Crystal & Space group & Case & Method & Remark & Result & expt. \\
\hline
AlGaInP$_{3}$ & Cm & +1.6% biaxial strain in the (100) plane, other dimensions held & PBE0@PBE & - & computed band gap 2.8 eV & - \\
cubic lead titanate & Pm-3m & started as Pmmm & DFT (PBE) & - & mean atomic volume 13 Å3/atom & PbTiO3 (P4mm): volume 12.68 Å³/atom (298 K, diffraction) \\
ordered Sc$_{0.25}$Al$_{0.75}$N & P3m1 & at 16 GPa & DFT (PBEsol) & - & relative volume change -7.325 % & - \\
molybdenum mononitride & P6$_{3}$/mmc & - & DFT (PBEsol) & - & DOS near E$_{F}$ (about ±0.2 eV) 0.375 states/eV per atom & - \\
Se & P3121 & - & r²SCAN+rVV10 & - & VRH shear modulus G 11.19 GPa; E$_{VRH}$ 28.41 GPa; relative total energy (P3221 phase taken as zero) 0.00 meV per atom; ν$_{VRH}$ 0.270 & shear modulus 9 GPa, Young's modulus 24 GPa, Poisson's ratio 0.27 \\
Y3ScO6 & R3 & - & DFT (PBEsol) & - & unit-cell parameter a 5.646 Å; unit-cell edge length c 14.69 Å; density ρ 5.009 g/cm³; average nearest-neighbor distance ⟨d$_{NN}$⟩ 2.157 Å; minimum first-shell distance around O 2.094 Å; largest O–ligand distance in the first coordination shell 2.340 Å & - \\
HfO$_{8}$Ti$_{2}$Zr & P422 & - & WC & - & computed min. direct gap 3.055 eV & - \\
MgSnZn2O4 & P-42m & at 4 GPa & DFT (PBE) & - & relative volume change -3.472 % & - \\
WO3 & P4/nmm & +1.5% uniaxial strain along [001] & DFT (PBEsol) & - & total energy per atom referenced to zero strain 1.525 meV per atom; σ (uniaxial, tension positive) 2.479 GPa & - \\
Eu$_{3}$FeO & Pm-3m & - & DFT (PBEsol) & - & computed band gap 0.0 eV & - \\
zirconium diselenide & - & nanosheet, +1.2% uniaxial strain along a shortest lattice vector & DFT (PBE) & - & total energy per atom referenced to zero strain 1.115 meV per atom; uniaxial stress (tension positive) 0.720 N/m & - \\
GaInPSb & Pmm2 & on the lattice of InGaAsSb & MACE-MPA-0 (machine-learned potential) & - & K$_{0}$ 40 GPa & - \\
InLaN$_{6}$Sc$_{4}$ & C2/m & - & HSE06 hybrid DFT & - & computed min. direct gap 2.457 eV & - \\
MgPbSSe & P4/mmm & - & PET-OMat-S (machine-learned potential) & without LO-TO splitting & highest optical phonon frequency at Γ 147 1/cm & - \\
Zr4Mo2BN & P-3m1 & - & PET-OMat-S (machine-learned potential) & - & E$_{form}$ -0.3 eV atom⁻¹ & - \\
N$_{2}$TiVW$_{2}$ & C222 & - & r2SCAN meta-GGA & - & mean atomic volume 12 Å3/atom & - \\
GeHf$_{3}$O$_{8}$ & C2 & - & DFT (PBEsol) & - & effective mass of electrons 0.71 m_0 & - \\
ordered In$_{0.5}$Ga$_{0.5}$Se & - & nanosheet & r2SCAN meta-GGA & doubtful & VBM depth below vacuum 6.3 eV & - \\
In$_{2}$S$_{3}$Sb$_{2}$Se$_{3}$ & R3m & at 1 GPa & PBE+D3(BJ) & - & unit-cell parameter a 3.926 Å; unit-cell edge length c 53.36 Å; density ρ 5.638 g/cm³; average nearest-neighbor distance ⟨d$_{NN}$⟩ 2.683 Å; mean bond length between the In site and its 6 nearest neighbours 2.750 Å & - \\
O$_{6}$Pb$_{2}$SnTi & P4/mmm & - & DFT (PBE) & - & E$_{form}$ -1.8 eV atom⁻¹ & - \\
Cd$_{2}$KLaO$_{4}$ & P4/mmm & +1% uniaxial strain along [100], other dimensions held & DFT (PBEsol) & - & DOS near E$_{F}$ (about ±0.2 eV) 0.091 states/eV per atom; total energy per atom referenced to zero strain 0.735 meV per atom; σ (uniaxial, tension positive) 1.766 GPa & - \\
CGeSn$_{2}$ & R3m & +2% uniaxial strain along [1-100], other dimensions held & DFT-LDA & - & DOS near E$_{F}$ (about ±0.2 eV) 0.165 states/eV per atom; average Fermi velocity 4.276 10⁵ m/s; total energy per atom referenced to zero strain 3.122 meV per atom; σ (uniaxial, tension positive) 2.276 GPa & - \\
BiGe$_{2}$ScSe$_{5}$ & P3m1 & +2% biaxial strain in the (0001) plane & rev-vdW-DF2 & - & lattice strain Δd/d$_{0}$ of the (0001) planes -1.967 % & - \\
GeSiO4 & Cmmm & - & DFT (PBEsol) & - & mean high-frequency relative permittivity 3.886; directionally averaged long-wavelength refractive index 1.971 & - \\